[MEAM (force field)] CaMg3 [P63/mmc]: cell volume per atom = 26.4 Å³/atom
[MACE-MPA-0 (machine-learned potential)] Mn3ReAl2 [Amm2]: cell volume per atom = 12.6 Å³/atom
[DFT-r2SCAN] Ag7Cu3 [Amm2]: cell volume per atom = 15.6 Å³/atom
[DFT-r2SCAN] NiCu3Al3 [R3m]: cell volume per atom = 12.7 Å³/atom
[r²SCAN+D3(BJ)-ATM] Sr3Ga4 [Immm]: cell volume per atom = 28.4 Å³/atom
[DFT (LDA)] CsK3Ag4F12 [P422]: cell volume per atom = 15.5 Å³/atom
[MACE-MPA-0 (machine-learned potential)] Ti2N [P-31m]: cell volume per atom = 12.3 Å³/atom [measured: Ti2N (I41/amd): volume 12.58 Å³/atom (diffraction)]
[DFT-r2SCAN] PtAg [R-3m]: cell volume per atom = 16.0 Å³/atom
[DFT-r2SCAN] TaVSi [P4/nmm]: cell volume per atom = 14.5 Å³/atom
[DFT-PBEsol] InAu2Sb [Pmmn]: cell volume per atom = 22.4 Å³/atom
[EAM (force field)] PtPd4Au4 [I4/mmm]: cell volume per atom = 15.7 Å³/atom
[DFT-PBEsol] MgZn3Cd2S2Se4 [Cm]: cell volume per atom = 23.7 Å³/atom
[PET-OMAD-S (machine-learned potential)] LiIn5S4Se4 [P-42m]: cell volume per atom = 26.0 Å³/atom
[DFT-r2SCAN] BaPtGe3 [Fmm2]: cell volume per atom = 21.6 Å³/atom [measured: BaPtGe3 (I4mm): volume 21.31 Å³/atom (293 K, diffraction)]
[DFT-PBEsol] Zn2VO4 [C2/m]: cell volume per atom = 11.2 Å³/atom
[rVV10] SrIrO3 [P6_3mc]: cell volume per atom = 14.4 Å³/atom